DFT results

Ti3MoNi2 (space group P4/mmm)
functional: BLYP
DOS within ~0.4 eV of E_F: 1.111 states/eV per atom

orthorhombic Ta₆Cu₃Pd (space group No. 38)
functional: EAM (force field)
arithmetic mean of the Voigt and Reuss shear moduli: 43.90 GPa
VRH Young's modulus: 118.9 GPa
max. Γ phonon freq. (computed cell): 196.2 cm-1
mixing enthalpy with respect to I4/mmm Ta₃Pd₂ and I4/mmm Ta₃Cu₂: 1.039 meV atom⁻¹
polycrystalline Poisson's ratio ν (Hill average): 0.354
longitudinal acoustic velocity (polycrystalline average): 3.712 km s⁻¹

rhombohedral ZnIn₂MnO₆ (space group No. 146), Pb at the In position (site 1 of 2), 1 in 8
functional: GW (G₀W₀@HSE06)
calculated HOMO-LUMO gap: 1.730 eV

tetragonal TaPO₅ (space group No. 129), neutral P-site vacancy, 28-atom cell
functional: DFT-r2SCAN
remark: doubtful: differences from other cells or methods may come from unequal k-meshes, smearings or other settings
largest atomic spin magnetic moment: 1.077 Bohr magnetons

orthorhombic Ga₃Al₄As₆Sb (space group No. 44)
functional: DFT-r2SCAN
length of lattice vector a: 4.065 Å
unit-cell edge length b: 4.066 Å
unit-cell edge length c: 40.11 Å

monoclinic Rh₂Cu₅ (space group No. 15)
functional: DFT-r2SCAN
DOS within ~0.4 eV of E_F: 0.911 states/eV per atom

hexagonal CrRu₃(101̄0) surface (space group No. 194), 11.5 Å film
functional: rev-vdW-DF2
DOS within ~0.2 eV of E_F: 1.145 states/eV per atom

beta-cobalt pyrophosphate
functional: DFT-r2SCAN
mean atomic volume: 10.8 Å^3/atom
lab value: volume = 11.36 Å³/atom (298 K, diffraction)